Computed values

| Formula | Space group | Case | Functional | Remark | Result | measured |
|---|---|---|---|---|---|---|
| LaLuPS | R3m | - | optB88-vdW | - | V/N 23.3 Å³ per atom | - |
| NbO4Sc | C2/c | - | HSE06+BSE | - | Eb^exc of the direct-exciton ground state 0.582 eV; refractive index at 589 nm including excitonic effects 2.385 | - |
| Ta3TiW4 | Pmm2 | - | DFT-PBEsol | - | Debye characteristic temperature from elastic data 265.5 K | - |
| Se4Sn2TaTe2 | P3m1 | - | rVV10 | - | formation enthalpy -0.28 eV per atom | - |
| SrNiGa3 | I4mm | - | DFT-r2SCAN | - | V/N 19.1 Å³ per atom | - |
| CuAlSe2 | P42/m | - | Hartree-Fock | doubtful: it includes the strain energy of another functional's geometry | E − E(I-42d) 77.77 meV/atom | - |
| BiIn2P | P3m1 | - | DFT-PBEsol | without LO-TO splitting | top zone-centre optical mode 303 cm-1 | - |
| Hg2S3Se3Zn4 | P3m1 | uniaxial [0001] strain of +2% | DFT-HSE06 | without LO-TO splitting | top zone-centre optical mode 320 cm-1 | - |
| Fe3Si2W | P4/mmm | +1.5% [100] uniaxial strain, lateral dimensions fixed | DFT-r2SCAN | without LO-TO splitting | top zone-centre optical mode 462 cm-1 | - |
| ordered TlCu3Se0.5S1.5 | Cm | - | DFT-r2SCAN | - | V/N 18.5 Å³ per atom | - |
| AlAsB3P3 | Amm2 | - | DFT-HSE06 | - | theoretical direct band gap 0.793 eV | - |
| B2NP | Pmc21 | - | TASK | - | theoretical direct band gap 1.311 eV | - |
| NiLi | Pm-3m | - | HSE12s+SOC | - | D(E) averaged from about 0.2 eV below to about 0.2 eV above EF 0.476 states/eV per atom; average band velocity magnitude at EF 6.307 10⁵ m/s | - |
| Cu5In | P-6m2 | - | DFT-HSE06 | - | V/N 14.2 Å³ per atom | - |
| NiAs-type STi | - | - | DFT-PBEsol | - | V/N 14.3 Å³ per atom | volume = 15.18 Å³/atom (diffraction) |
| ordered Zr0.5Ti0.5Cl3 | Fm-3m | - | DFT-PBEsol | not the ground state | D(E) averaged from about 0.4 eV below to about 0.4 eV above EF 0.511 states/eV per atom; degree of spin polarisation around EF 44.09 %; modulus of rigidity (Hill average) 25.53 GPa; Young's modulus (Voigt–Reuss–Hill average) 63.35 GPa; single-crystal elastic constant C11 112.9 GPa; single-crystal elastic constant C12 4.66 GPa | - |